First-principles data

NbZn2Si in P4/mmm by SevenNet-l3i5 (machine-learned potential) (remark: doubtful: it relaxed to a cell whose proportions differ from the given one's by over 8%) → incompressibility 145 GPa
orthorhombic Cs4H3Br in Pmmm by PET-MAD-S 1.6 (machine-learned potential) → ΔHf -0.69 eV per atom
Mo, +1.6% biaxial strain in the (111) plane by OFR2 → electronic DOS in a window of about ±0.2 eV centered on the Fermi energy 0.611 states/eV per atom, average band velocity magnitude at EF 7.899 10⁵ m/s, unscreened plasma energy averaged over polarisation directions 8.474 eV, intraband plasma frequency ωp (E ∥ ab) 8.473 eV, Drude plasma energy ħω_p along the c axis 8.475 eV, ρ0λ averaged over transport directions 6.175 10⁻¹⁶ Ω m² [lab value: Mo (Im-3m): product of resistivity and mean free path = 7.7 10⁻¹⁶ Ω m² (film, 295 K, by Fuchs' model, Fuchs-Sondheimer fit of resistivity against thickness); unstrained Mo (Im-3m): plasma energy = 5.78 eV (from infrared Drude fit, optical), plasma energy = 7.46 eV (by Drude fit to optical constants), plasma energy = 7.5 eV]
tetragonal AgYSr2F8 in I4/mmm by PBEsol → lowest optical phonon frequency at Γ (imaginary shown as negative) 57.24 cm-1, mean high-frequency relative permittivity 2.516, orientationally averaged refractive index in the long-wavelength limit 1.586, ne − no -0.012
orthorhombic ZrSc2N3 in Immm, -1.5% uniaxial strain along [010], other dimensions held by HSE12s → electronic DOS in a window of about ±0.2 eV centered on the Fermi energy 0.156 states/eV per atom, energy difference ΔE with respect to the unstrained lattice 4.272 meV atom⁻¹, uniaxial stress (+ tensile, − compressive) -8.231 GPa
monoclinic Ba4SiGeS4Se4 in Pm, -1.5% uniaxial strain along [010] by r²SCAN → energy difference ΔE with respect to the unstrained lattice 1.206 meV atom⁻¹, uniaxial stress (+ tensile, − compressive) -0.896 GPa
MgYCu2 in Fm-3m by HSE06 (remark: without LO-TO splitting) → highest optical phonon frequency at Γ 227 cm-1
BaAg2Se2 in I4/mmm by r²SCAN → ΔHf -1.03 eV per atom
ScNi4Ga in Cmmm by PBEsol → incompressibility 170 GPa
triclinic Al4S4BrClI2 in P1 by rVV10 → incompressibility 17 GPa
MoPt2-type VPt2 in Immm, -0.75% biaxial strain in the (010) plane by HSEsol → calculated band gap 0.00 eV
orthorhombic HgZn2STe2 in Imm2, on the lattice of Cd2HgSTe2 by HSE06 → calculated band gap 0.72 eV